Calculated properties

Crystal, Symmetry, Case, Method, Result, measured
As₂Ca₃CdSe₂Zn, "R3m, #160", "neutral vacancy on the Se sublattice (V_Se), at the Se-rich extreme", r2SCAN meta-GGA, E_f 5.1 eV, -
BaBeTe₂, "I4̄2d, #122", -, r2SCAN+rVV10, bulk modulus B0 39 GPa, -
TiCl2F2, I41/a, -, r2SCAN meta-GGA, E_f -2.7 eV per atom, -
K9Sb3H5Br, P1, -, r2SCAN+rVV10, ρ_calc 2.54 g/cm3; ΔE vs. competing phases 43 meV/atom; cohesive energy Ec 2.22 eV per atom, -
CsPZn, "P6₃/mmc, #194", -, r2SCAN meta-GGA, ρ_calc 4.49 g/cm3; ΔE vs. competing phases -69 meV/atom; cohesive energy Ec 2.38 eV per atom, -
Ba₇In₄KNb₄O₂₄, "P4̄3m, #215", -, r2SCAN meta-GGA, E_f -2.8 eV per atom, -
BaW24Al4B24As2, P-42m, -, r2SCAN meta-GGA, bulk modulus B0 198 GPa, -
Ag₄Ga₃O₈Zn, "R3̄m, #166", -, r2SCAN meta-GGA, magnetic moment per atom 0.0 Bohr magnetons per atom, -
SbI (antimony monoiodide), "C2/m, #12", -, r2SCAN+rVV10, magnetic moment per atom 0.0 Bohr magnetons per atom, -
SiC (carborundum), "P3̄m1, #164", spin-unpolarized, r2SCAN meta-GGA, volume per atom 10 Å3/atom, SiC (R3m): volume = 10.36 Å³/atom (diffraction)
spinel zinc gallium oxide, "Fd3̄m, #227", (1 0 0) surface plane, band alignment in G0W0 (on r2SCAN's bands), ionization energy (G0W0) 8.28 eV; G0W0 electron affinity of the most stable surface 3.22 eV, -
BaZnSi, P-6m2, -, r2SCAN meta-GGA, bulk modulus B0 48 GPa, -
GaRbS₂, "C2/c, #15", Zn at the Ga position (Zn_Ga), "the study of a defect (r2SCAN+rVV10, against HSE06's band edges, with one trapped carrier's self-interaction removed)", "acceptor-related emission peak energy 1.70 eV; defect formation energy for a midgap Fermi level, minimized over the allowed atomic chemical potentials -0.01 eV", -
C₄HfTiW₂, "P3̄m1, #164", (101̄1) surface plane, r2SCAN meta-GGA, surface energy per unit area 2.9 J/m², -
KNaSe₄SiZn, "P4/nbm, #125", -, r2SCAN+rVV10, computed band-gap energy 2.5 eV, -
Au₂N₃Ti₄, "P3̄m1, #164", (011̄5) surface plane, DFT (PBEsol), surface energy per unit area 1.5 J/m², -